CaLaLiIn (P-43m, No. 215) was studied in PET-MAD-S 1.6 (machine-learned potential), where its maximum zone-centre vibrational frequency of the computational cell equals 247.2 cm⁻¹ and its relative energy E_rel (reference: F-43m ordering) equals 12.05 meV atom⁻¹.
In experiments on TaIrGe (cubic half-Heusler (LiAlSi-type), F-43m), the band gap is 1.64 eV (ceramic, 300 K, UV-vis diffuse reflectance). Within BLYP, TaIrGe (P-42m, No. 111) is found to have a computed electronic band gap of 0.00 eV.
TiNbCo6 (Fm-3m, No. 225) was studied in vdW-DF2, where its B_0 equals 192 GPa.
CsCuIrCl6 (P312) was studied in HLE17, where its largest on-site spin moment equals 0.373 μ_B.
Within r2SCAN, Ge2ZrTiO6 (Pm, No. 6) is found to have an average volume per atom of 13.4 Å^3/atom.
LaScAl2O6 (P4/mmm, No. 123) (+1.5% shear strain between [100] and [001]) was studied in r2SCAN, where its electron effective mass m* equals 0.80 m0.
VPd3 (P6_3/mmc, No. 194) was studied in LDA, where its formation energy equals -0.27 eV per atom.
IrCo2Cu2Al (Imm2) (at 6 GPa) was studied in PET-OMat-S (machine-learned potential), where its average volume per atom equals 12.2 Å^3/atom.
ZnWSe4 (P2_12_12, No. 18) was studied in r2SCAN, where its DOS within ~0.4 eV of E_F equals 0.438 states/eV per atom.
Nb2VMo (P4/mmm, No. 123) was studied in AM05, where its computed electronic band gap equals 0.00 eV.
FeCoPt (P6_3/mmc, No. 194) (at 6 GPa) was studied in LDA, where its net spin moment equals 1.55 μB/atom.
MnP-type PdSn (-1.6% uniaxial strain along [010]) was studied in SOGGA, where its DOS within ~0.2 eV of E_F equals 0.244 states/eV per atom.
Within r2SCAN, Cu5Sn (R32, No. 155) is found to have a unit-cell edge length a of 4.598 angstrom, a unit-cell parameter c of 12.95 angstrom, a crystallographic density D_x of 9.167 g cm⁻³, a mean nearest-neighbour (NN) spacing of 2.606 angstrom, a shortest Cu–neighbor distance in the first coordination shell of 2.571 angstrom and a d_max from Cu to its first coordination shell of 2.698 angstrom.
NiIn2SnO6 (R3) was studied in SevenNet-l3i5 (machine-learned potential), where its min. optical phonon freq. at Γ (imag. as negative) equals 117.3 cm⁻¹.
Mn6CoNi3 (P4mm, No. 99) was studied in PBEsol (remark: doubtful), where its computed electronic band gap equals 0.00 eV.
CdZn3SSe3 (Cm, No. 8) was studied in r2SCAN, where its average volume per atom equals 23.3 Å^3/atom.
CuBS2 (I-42d) (+1.6% biaxial strain in the (100) plane, other dimensions held) was studied in PBEsol, where its orientationally averaged effective hole mass (harmonic average) equals 0.626 m0, its ΔE vs. the undeformed cell equals 5.702 meV atom⁻¹ and its average in-plane stress (tensile positive) equals 4.219 GPa.
Ag2SnSbSe4 (P2/m, No. 10) was studied in PET-OMat-S (machine-learned potential), where its B_0 equals 57 GPa.
Within PET-OMat-S (machine-learned potential), BiTlF6 (Fm-3m) (-2.4% uniaxial strain along [001]) is found to have a ΔE vs. the undeformed cell of 6.966 meV atom⁻¹ and a stress along the uniaxial loading direction (positive for tension) of -4.364 GPa.
Mn3Ni5 (Cmmm) (-2% uniaxial strain along [010]) was studied in SOGGA, where its net spin moment equals 1.62 μB/atom.
ZnSc2GeN4 (I-42m, No. 121) was studied in r2SCAN, where its electron effective mass m* equals 0.31 m0.
ZrTa3Si3Ge (Pm, No. 6) was studied in LDA, where its computed electronic band gap equals 0.00 eV.
Within PBEsol, Sr4PSbICl (P1) is found to have a computed electronic band gap of 0.89 eV.
ScNb2Al4 (I4/mmm, No. 139) was studied in PET-OMat-S (machine-learned potential), where its elastic stiffness coefficient c44 equals 71.35 GPa, its ν_H equals 0.229, its longitudinal sound velocity v_l (polycrystalline) equals 6.730 km s⁻¹, its polycrystalline transverse sound velocity equals 3.991 km s⁻¹ and its Θ_D (elastic) equals 501.1 K.